formula & space group & case & method & remark & result & experimental value \\
\hline
Cu$_2$GaAlO$_4$ & P-3m1 & point defect $\mathrm{Sn_{Ga}}$, 1 in every 4 substituted & revPBE & - & calculated largest eigenvalue gap in the neighborhood of the Fermi level 0.690 eV; calculated energy gap between occupied and unoccupied states 0.000 eV & undoped CuAl0.5Ga0.5O2 (alloy, R-3m): band gap = 2.84 eV (optical absorption) \\
In$_3$AlN$_4$ & Pm & - & r²SCAN & - & a-axis length 5.556 angstrom; lattice parameter b 3.419 angstrom; cell parameter along the c axis 5.973 angstrom & - \\
rock-salt strontium monosulfide & Fm-3m & (0 0 1) surface, d$_{slab}$ = 12.1 Å & HSE06 & - & E$_{vac}$ − E$_{VBM}$ 5.17 eV & - \\
TaNbN$_2$ & Pmm2 & neutral point defect $\mathrm{Nb_{Ta}}$ (site 2 of 2), pure-element reservoirs, 24-atom supercell & PBEsol & - & defect formation energy -0.04 eV & - \\
PtCoOSe & R3m & (11-20) surface, d$_{slab}$ = 7.9 Å & PBE+U & - & work function Φ 4.96 eV & - \\
trisilicon tetranitride & I4$_1$/amd & point defect $\mathrm{Ce_{Si}}$ (6-fold site), 1 in every 12 substituted & PW91 & - & calculated largest eigenvalue gap in the neighborhood of the Fermi level 1.756 eV; calculated energy gap between occupied and unoccupied states 1.756 eV & undoped Si3N4 (amorphous): band gap = 5.0 eV (298 K) \\
Heusler Co$_2$MnGa & - & (1 1 0) surface, d$_{slab}$ = 4.0 Å & PBE & - & DOS within ~0.2 eV of E$_F$ 1.277 states/eV per atom; spin polarization near E$_F$ -57.85 %; maximum local spin moment 3.506 Bohr magnetons & - \\
Li4AgCuSb2 & R3m & (11-20) surface, 9.2 Å film & r²SCAN+D4 & - & γ$_{surf}$ 0.62 J/m² & - \\
hexagonal tungstia & P6/mmm & - & PBE & - & calculated VBM–CBM gap 0.66 eV & WO3 (hexagonal, P6/mmm): band gap = 2.74 eV (nanostructure, UV-vis diffuse reflectance) \\
LaNiZnSi & Cmmm & - & PBE & without LO-TO splitting & highest phonon wavenumber at q = 0 (without LO–TO splitting) 355 cm-1 & - \\
Sn$_3$Ge$_3$N$_8$ & P-6 & neutral point defect $\mathrm{H_{i}}$, 28-atom supercell & HSE06@PBE & - & calculated largest eigenvalue gap in the neighborhood of the Fermi level 1.605 eV; calculated energy gap between occupied and unoccupied states 1.605 eV; net spin magnetic moment per cell 1 Bohr magnetons; maximum local spin moment 0.244 Bohr magnetons & - \\
MoCr$_2$Si$_6$ & C222 & (0 0 1) surface, d$_{slab}$ = 19.3 Å & PBEsol & doubtful: it includes the strain energy of another functional's geometry & γ$_{surf}$ 2.18 J/m² & - \\
B1 zinc monoxide & - & - & PBE & - & cell volume per atom 10.2 Å³ per atom & ZnO (P63mc): volume = 11.90 Å³/atom (293 K, diffraction) \\
tin(IV) oxide & P4$_2$/nmc & - & rigid-ion Morse (force field) & - & cell volume per atom 11.8 Å³ per atom & SnO2 (P42/mnm): volume = 11.92 Å³/atom (diffraction) \\
Zn$_2$SeS & P-4m2 & point defect $\mathrm{P_{S}}$, 1 in every 8 substituted & PBE & - & calculated largest eigenvalue gap in the neighborhood of the Fermi level 1.372 eV; calculated energy gap between occupied and unoccupied states 0.000 eV & - \\
SrCl2 & Pnnm & (010) surface, 10.0 Å film & PET-OMAD-S (machine-learned potential) & - & γ$_{surf}$ 0.25 J/m² & - \\
Mg$_2$Zn$_3$O$_5$ & Cm & point defect $\mathrm{Au_{Mg}}$ (site 2 of 2), Au doping level: 25% & WC & - & calculated largest eigenvalue gap in the neighborhood of the Fermi level 0.807 eV; calculated energy gap between occupied and unoccupied states 0.000 eV & Zn0.6Mg0.4O (alloy, wurtzite, P63mc): optical gap = 4.35 eV (film, 298 K, direct-gap plot, excitonic edge, barrier layer, optical transmittance) \\
InBSb$_2$ & P-4m2 & - & PBEsol & - & DOS within ~0.4 eV of E$_F$ 0.177 states/eV per atom & - \\
zinc telluride & - & - & HSE06 & - & calculated VBM–CBM gap 2.50 eV & band gap = 2.39 eV (2 K) \\
Ge$_3$Si$_3$N$_8$ & C2 & point defect $\mathrm{B_{Si}}$ (site 2 of 2), 1 in every 6 substituted & r²SCAN+D3(BJ) & doubtful: it includes the strain energy of another functional's geometry & substitution energy E$_{sub}$ 3.20 eV & - \\
Sb$_4$Se$_3$S$_3$ & P2/m & - & PBE+D3(BJ) & - & formation energy from the elements -0.30 eV/atom & - \\
Ge$_4$H & - & two-dimensional crystal & PBE & - & E$_{vac}$ − E$_{VBM}$ 4.36 eV & - \\
titanium orthosilicate & Pmn2$_1$ & - & PBEsol & - & a-axis length 2.805 angstrom; lattice parameter b 8.892 angstrom; cell parameter along the c axis 4.375 angstrom; crystallographic density D$_x$ 4.259 g/cm^3; ⟨d$_{NN}$⟩ 1.823 angstrom; minimum interatomic distance 1.784 angstrom & - \\
In$_6$Ga$_2$BAl$_3$Sb$_{12}$ & P1 & - & PBEsol & - & formation energy from the elements 0.01 eV/atom & - \\